Simulation summary

CdHgSr4Ge2 in R-3m, rhombohedral was studied in PBEsol, where its V/N equals 29 Å3/atom.

CuIn2 in Fm-3m, cubic was studied in PBEsol, where its V/N equals 20 Å3/atom.

NbKO3 in Pm-3m, cubic (+2% (001) biaxial strain, out-of-plane dimension fixed) was studied in PBEsol, where its lowest zone-centre optic mode frequency (negative when imaginary) equals -286.1 cm-1.

Within MACE-MPA-0+D3(BJ) (machine-learned potential), Rb3NbS4 in I-42m is found to have an E_f of -1.2 eV atom⁻¹.

Within HSE03, TlLuSe2 in R-3m, rhombohedral is found to have a calculated lowest direct bandgap of 2.309 eV.

Mg2CdN2 in P-3m1, trigonal was studied in HSE06, where its calculated lowest direct bandgap equals 1.658 eV.

A two-dimensional crystal of SnO was studied in HSE06@PBE, where its calculated band gap equals 3.9 eV.

Within vdW-DF2, PtHfSe4 in P2/m, monoclinic is found to have a Hill shear modulus of 15.86 GPa and an E_VRH of 41.22 GPa.

Within PBEsol, bct Si in I4/mmm is found to have a lattice parameter along the a axis of 6.644 Å, a c-axis lattice parameter of 3.838 Å, a mass per unit volume of 2.202 g/cm^3 and a mean nearest-neighbor separation of 2.340 Å. When Si (phase not stated) is measured, the density is 2.33 g/cm³ (77 K).

Within LDA, Hf5As5O2 in C2/m, monoclinic (remark: doubtful: it includes the strain energy of another functional's geometry) is found to have an E_f of -1.5 eV atom⁻¹.

Li2N2S3O3 in C2, monoclinic (uniaxial [100] strain of +1%) was studied in PET-OMat-S (machine-learned potential), where its E_strain equals 0.147 meV/atom and its uniaxial tensile stress (negative in compression) equals 0.297 GPa.

Nb2S5 in Pbam, orthorhombic (at p = 7.5 GPa) was studied in PET-OMat-S (machine-learned potential), where its H − H(I4/mmm) equals -594.3 meV/atom.

TaPb2ScO6 in Pmm2, orthorhombic was studied in SevenNet-0 (machine-learned potential) (remark: without LO-TO splitting), where its highest phonon wavenumber at q = 0 (without LO–TO splitting) equals 718 cm-1. Experimentally, TaPb2ScO6 (Fm-3m) has a highest zone-centre phonon of 830 cm⁻¹ (Raman scattering).

Within MACE-MPA-0 (machine-learned potential), Ni2AuBi in Fm-3m (remark: without LO-TO splitting) is found to have a highest phonon wavenumber at q = 0 (without LO–TO splitting) of 115 cm-1.

Within PET-OMat-S (machine-learned potential), Al2GaScN4 in P4/mmm, tetragonal is found to have a Hill shear modulus of 156.6 GPa, an E_VRH of 377.6 GPa, an elastic modulus C11 of 437.5 GPa, an elastic modulus C12 of 34.53 GPa, an elastic modulus C13 of 154.0 GPa and an elastic modulus C33 of 369.5 GPa.

CdAl13Co2 in Amm2, orthorhombic (biaxial ε_∥ = -1%, (001) plane) was studied in CHGNet 0.3.0 (machine-learned potential) (remark: doubtful: it relaxed to a cell whose proportions differ from the given one's by over 8%), where its V/N equals 17 Å3/atom.

Within LDA, ordered W0.5Mo0.5O3 in P4mm, tetragonal (biaxial ε_∥ = +2%, (001) plane) is found to have a V/N of 14 Å3/atom.

Within PBE, NbTaLi2O6 in P4/m, tetragonal is found to have a V/N of 12 Å3/atom.

Within RPBE, WMoN2 in P3m1 is found to have a density of electronic states g(E) within roughly 0.2 eV on either side of the Fermi level of 0.354 states/eV per atom.

Within PBE, Sn2NiCuAg4 in Pm, monoclinic (biaxial ε_∥ = -1.2%, (001) plane) is found to have a density of electronic states g(E) within roughly 0.2 eV on either side of the Fermi level of 0.393 states/eV per atom, an E_strain of 1.346 meV/atom and an average in-plane stress (tensile positive) of -0.981 GPa.

Within PBE, Fe2Co3Ni3 in Pmmm (+3% biaxial strain in the (001) plane) is found to have a density of electronic states g(E) within roughly 0.2 eV on either side of the Fermi level of 0.837 states/eV per atom, a spin polarization near the Fermi level of -62.42 %, a maximum local spin moment of 2.772 Bohr magnetons, an E_strain of 14.56 meV/atom and an average in-plane stress (tensile positive) of 6.482 GPa.

A two-dimensional crystal of VS2 (+3% in-plane uniaxial strain perpendicular to the shortest lattice vector) was studied in PBEsol, where its electron work function equals 5.5 eV.

TaVCSn in Pmm2 (at 10 GPa) was studied in PBE, where its lattice parameter along the a axis equals 2.926 Å, its b equals 3.002 Å, its c-axis lattice parameter equals 7.400 Å, its mass per unit volume equals 9.265 g/cm^3 and its mean nearest-neighbor separation equals 2.150 Å.

GePSe3 in C2/m, monoclinic was studied in rev-vdW-DF2, where its mean bond length between the Ge site and its 6 nearest neighbours equals 2.858 Å.